Calculated properties

We ran r²SCAN on SiO2 in Ibam (-3.6% uniaxial strain along [100], other dimensions held) and found that its calculated smallest direct gap is 6.694 eV. As measured, unstrained SiO2 (P42/mnm) has an optical gap of 8.75 eV (single crystal, 290 K, optical absorption threshold).

When rhombohedral Sn2Ge3Se2Te3 in R3m is calculated with SCAN0, the calculated smallest direct gap is 1.342 eV.

We ran TPSSh on rhombohedral GaAlN2 in R-3m (external pressure of 4.5 GPa) and found that its calculated smallest direct gap is 4.050 eV.

When monoclinic MgZn3W4O16 in P2 is calculated with CAM-B3LYP, the calculated smallest direct gap is 7.655 eV.

When trigonal ScAlN2 in P3m1 (-2.25% [11-20] uniaxial strain) is calculated with DD-PBE0, the calculated smallest direct gap is 4.407 eV.

We ran HSE on tetragonal ZnIn2SnN4 in I-4 and found that its calculated smallest direct gap is 0.797 eV.

When CsAcTeSe in R3m (+1% uniaxial strain along [11-20]) is calculated with GGA-PBEsol, the calculated smallest direct gap is 2.150 eV.

When orthorhombic Mg4N2Se in Cmcm is calculated with DD-r2SCANH, the calculated smallest direct gap is 2.587 eV.

When orthorhombic AlSe in Pnnm is calculated with DD-RSH-CAM, the calculated smallest direct gap is 2.672 eV.

When orthorhombic MgZn3Te4 in Pmm2 is calculated with HSE, the calculated smallest direct gap is 2.381 eV. In experiments on MgZn3Te4 (alloy, F-43m), the band gap is 2.4 eV (UV-vis-NIR transmittance).

We ran GW (G0W0@r2SCAN) on ScSeF in P63/mmc and found that its calculated smallest direct gap is 2.356 eV.

When cubic Fr2LuAgBr6 in Fm-3m is calculated with B1WC, the calculated smallest direct gap is 4.425 eV.